DFT results

GGA-PBE run on ordered Hf0.5Zr0.5O2 [P4/mmm], at 2 GPa finished: calculated electronic band gap = 3.36 eV
LDA+SOC run on VW2 [Fmmm], -0.8% biaxial strain in the (001) plane finished: average DOS within approximately ±0.2 eV of the Fermi level = 0.516 states/eV per atom, average band velocity magnitude at EF = 6.496 10⁵ m/s
r²SCAN run on SrTiO3 (strontium titanium oxide) [Amm2], +1.6% uniaxial strain along [100] finished: calculated smallest valence-to-conduction band gap at the same k-point = 2.659 eV; vs measured: unstrained SrTiO3 (perovskite, Pm-3m): smallest direct gap 3.75 eV (ellipsometry)
PET-OMAD-S (machine-learned potential) run on TlGaBi2 [P4/mmm], +2% biaxial strain in the (001) plane finished: strain energy per atom = 2.417 meV per atom, half-trace of the in-plane stress tensor (compression negative) = 0.700 GPa
PET-OMat-S+D3(BJ) (machine-learned potential) run on Cd3SSeTe [P3m1] (remark: without LO-TO splitting) finished: highest phonon wavenumber at q = 0 (without LO–TO splitting) = 281 cm⁻¹
DFT-LDA run on ordered Mg0.5Cd0.5Ga2O4 [F-43m], +2% biaxial strain in the (001) plane, other dimensions held finished: calculated electronic band gap = 2.13 eV
GW (G₀W₀@PBE) run on Li5BiO [F-43m] finished: calculated smallest valence-to-conduction band gap at the same k-point = 0.595 eV
PET-MAD-S 1.6 (machine-learned potential) run on ordered Sc0.5In0.5N [P4/mmm] finished: bulk modulus B = 195 GPa
WC run on HfW2VN2 [P4mm] finished: average DOS within approximately ±0.2 eV of the Fermi level = 0.416 states/eV per atom
PET-OMat-S (machine-learned potential) run on ZrTa3C4 [C2/m] finished: volume = 11.6 Å³ per atom
PET-OMat-S+D3(BJ) (machine-learned potential) run on Rb2ScAgBr6 [P4/mmm], P4/mmm order with 33% unlike pairs finished: ΔE vs. Fm-3m order = 48.56 meV per atom
GGA-PBE run on ordered Hf0.5Ti0.5FeH [Amm2], +1.6% biaxial strain in the (001) plane finished: volume = 10.5 Å³ per atom
r²SCAN run on Zn2SnO4 (dizinc stannate) [Pbam], +1% biaxial strain in the (001) plane finished: strain energy per atom = 1.875 meV per atom, half-trace of the in-plane stress tensor (compression negative) = 2.699 GPa
r2SCAN+rVV10 run on Mg3GaAlO6 [R3m], +1.5% uniaxial strain along [0001] finished: harmonic average of the effective mass of holes over crystal directions = 2.793 m_0, strain energy per atom = 1.705 meV per atom, longitudinal stress in uniaxial tension (+) or compression (−) = 3.403 GPa
MACE-MPA-0 (machine-learned potential) run on CoPt2Al2 [Imm2] finished: polycrystalline shear modulus in the Voigt-Reuss-Hill approximation = 70.06 GPa, polycrystalline Young's modulus (Hill) = 185.9 GPa
PBE+D3(BJ) run on ordered MoSe1.5Te0.5 [Pmm2], -1.5% biaxial strain in the (010) plane finished: maximum first-shell Se–neighbour separation r_max = 2.532 angstrom, out-of-plane strain ε⊥ for the (010) orientation = 0.700 %
Tersoff (force field) run on GeSi4 [R3m], +3% uniaxial strain along [11-20] finished: volume = 20.8 Å³ per atom
GGA-PBEsol run on TaVH [Cm], -3% biaxial strain in the (001) plane finished: volume = 10.8 Å³ per atom
MACE-MPA-0+D3(BJ) (machine-learned potential) run on LaScIn2O6 [P-3m1] finished: bulk modulus B = 145 GPa
DFT-LDA run on antiperovskite Sr3PbO [Pm-3m] finished: bulk modulus B = 52 GPa
GGA-PBEsol run on B2 CoAl [Pm-3m], at 10 GPa finished: average DOS within approximately ±0.2 eV of the Fermi level = 0.369 states/eV per atom
PBE+D3(BJ) run on BiSb3S6, sheet, +1.6% biaxial strain in its plane finished: strain energy per atom = 3.567 meV per atom, avg. in-plane σ2D (tension > 0) = 1.256 N/m
GGA-PBEsol run on CdZnGa4O8 [F-43m] finished: electron effective mass m* = 0.21 m_0
r²SCAN run on MnMg2In [Fm-3m] finished: average DOS within approximately ±0.2 eV of the Fermi level = 0.485 states/eV per atom, average band velocity magnitude at EF = 7.781 10⁵ m/s, spin polarization near the Fermi level = -30.26 %, polycrystalline shear modulus in the Voigt-Reuss-Hill approximation = 17.50 GPa, polycrystalline Young's modulus (Hill) = 46.95 GPa, elastic constant C11 = 54.50 GPa